Computed values

crystal & space group & theory & volume [Å^3/atom] & measured \\
\hline
BiSnZr$_6$ & Pm$\bar{3}$ & r²SCAN & 23 & - \\
Mn2ZnN & Cmcm & r²SCAN & 12 & - \\
Zn$_3$ZrMg & Cmcm & r²SCAN & 17 & - \\
Sn$_3$Fe$_5$Ca$_3$O$_{16}$ & Pm & r2SCAN+U & 12 & - \\
Zn$_6$CuHf$_2$ & P$\bar{3}$m1 & r²SCAN & 15 & - \\
C$_{15}$H$_8$Br$_2$N$_2$ & P$\bar{1}$ & r2SCAN+rVV10 & 12 & - \\
TmHo$_2$Cs$_3$Se$_6$ & C2/m & r2SCAN+rVV10 & 31 & - \\
Pu$_3$AsO$_3$ & R$\bar{3}$ & r²SCAN & 20 & - \\
Ga$_4$InCu$_3$Sr$_2$ & P$\bar{4}$m2 & r²SCAN & 20 & - \\
CoMn$_5$LiP$_4$ & Amm2 & r²SCAN & 12 & - \\
OsCrEuO$_6$ & P$\bar{3}$1c & r²SCAN & 13 & - \\
La4ZnTe3 & Cmmm & r2SCAN+rVV10 & 33 & - \\
AgIr$_5$Y$_6$ & Immm & r²SCAN & 20 & - \\
InZn$_5$Mg$_6$ & P2/m & r²SCAN & 18 & - \\
Tl2FeSnF6 & Pmmn & r2SCAN+U & 18 & - \\
ZnPd$_3$Zr$_2$ & P4mm & r²SCAN & 17 & - \\
TiZrHf$_2$N & P4/mmm & r²SCAN & 18 & - \\
RuMo$_4$Nb$_5$ & P4/mmm & r²SCAN & 17 & - \\
C$_{16}$H$_{20}$Co$_3$N$_{14}$O$_{12}$ & P$\bar{1}$ & r2SCAN+rVV10 & 10 & - \\
TcCs$_5$O$_4$Cl$_2$ & Amm2 & r2SCAN+rVV10 & 29 & - \\
Ba2CaOs3O12 & C2 & r²SCAN & 14 & - \\
Nb$_5$As$_4$ & I4/m & r²SCAN & 19 & - \\
Rb2PrHoO4 & P2/m & r²SCAN & 18 & - \\
RbAlN$_4$H$_8$ & P4/n & r2SCAN+rVV10 & 10 & volume 10.55 Å³/atom (diffraction) \\
TlSrCl3 & Cmcm & r2SCAN+rVV10 & 30 & - \\
DyRuB2 & Pnma & r²SCAN & 12 & - \\
Ir$_3$Ta$_2$Mg$_2$ & R$\bar{3}$m & r²SCAN & 18 & - \\
Pu$_2$CuCaO$_8$ & Cmmm & r²SCAN & 13 & - \\
BaCr$_2$Se$_4$O$_{12}$ & P$\bar{1}$ & r2SCAN+U & 14 & - \\
Zn$_2$AuCa$_2$P$_3$ & P6$_3$/mmc & r²SCAN & 20 & - \\
PtCo$_3$Mn$_4$ & Pmmm & r²SCAN & 12 & - \\
Pd$_2$RhTi$_3$ & Pmmm & r²SCAN & 15 & - \\